According to r²SCAN, Mg substituting for In in In2Ga3As4Sb [F222] (1 in 6) has a unit-cell parameter a of 5.847 Å, a b of 5.851 Å, a lattice parameter c of 30.34 Å, an average distance from the dopant site to its 4 nearest neighbors of 2.655 Å and a ΔV_atom/V_atom of -0.767 %.
According to HSE06, an Ag-for-Cd substitution (site 2 of 3) in Cd3Zn4Te7 [R3m, no. 160] (1 in 9) (remark: doubtful) has a theoretical max. energy gap near E_F of 1.435 eV, a total magnetization of the cell of 0.000 μB and a maximum local spin moment of 0.000 μB.
According to LDA, BaY2O2 (101) [I4/mmm, no. 139] (7.7 Å film) has a near-Fermi-level density of states (DOS, window half-width ≈ 0.2 eV) of 0.664 states/eV per atom.
At the rev-vdW-DF2 level, a Ge-for-Si substitution in HfNi2Si2 [I4/mmm, no. 139] (1 in 18) (remark: doubtful: it includes the strain energy of another functional's geometry) shows a substitutional energy of 0.87 eV.
According to LDA, a Pb-for-Ga substitution in ordered In0.2Ga0.8Sb [I-4, no. 82] (1 in 12) (remark: doubtful: it includes the strain energy of another functional's geometry) has a substitutional energy of 1.15 eV.
According to HSE03, IrRhPd (10-10) [P-3m1, no. 164] (7.0 Å film) (remark: doubtful: it includes the strain energy of another functional's geometry) has a surface energy of 2.31 J/m^2.
According to LDA, a neutral Al-site vacancy (site 4 of 4) in Rh2Ni5Al7 [P2/m, no. 10] (28-atom cell, from the pure elements) (remark: doubtful: it includes the strain energy of another functional's geometry) has an E_form of 2.85 eV.
According to r²SCAN, a Te-for-I substitution in Sr4AuN2I [R-3m, no. 166] (1 in 4) has a unit-cell parameter a of 3.960 Å, a lattice parameter c of 45.24 Å, an average distance from the dopant site to its 6 nearest neighbors of 3.379 Å and a ΔV_atom/V_atom of -0.294 %.
According to LDA, a (001) film of Ba2Sr2Zn (about 13 Å thick (on the ordered crystal's own axes), with La for the outermost Sr) has a near-Fermi-level density of states (DOS, window half-width ≈ 0.2 eV) of 2.001 states/eV per atom.
At the PBEsol level, the (11-20) surface of HfZrSbAs [P-6m2] (5.8 Å film) shows a near-Fermi-level density of states (DOS, window half-width ≈ 0.2 eV) of 0.477 states/eV per atom.
According to HSE06+D3(BJ), Nb2SiSTe [P3m1, no. 156] has a near-Fermi-level density of states (DOS, window half-width ≈ 0.4 eV) of 0.263 states/eV per atom.
At the r2SCANh level, a Sc-for-Al substitution in chalcopyrite AgAlS2 (6.25% Sc) shows a theoretical max. energy gap near E_F of 3.181 eV and a theoretical gap between the highest occupied and lowest unoccupied levels of 3.181 eV. When undoped AgAlS2 (I-42d) is measured, the band gap is 3.13 eV (single crystal, room-temperature gap).
According to PET-OMAD-S (machine-learned potential), CuPS (010) [Pnma, no. 62] (3.5 Å film) has a surface energy of 0.46 J/m^2.
At the r²SCAN level, neutral interstitial O in Au7In6Sb2 [P-3m1, no. 164] (45-atom cell, from the pure elements) shows an E_form of -1.55 eV.
At the rev-vdW-DF2 level, a two-dimensional crystal of ZnIn2S4 [R3m, no. 160] (1 layer) (remark: doubtful) shows a workfunction of 4.55 eV.
According to HSE06, cubic CaAuBi (110) (4.8 Å film) has a theoretical minimum vertical band gap of 0.268 eV.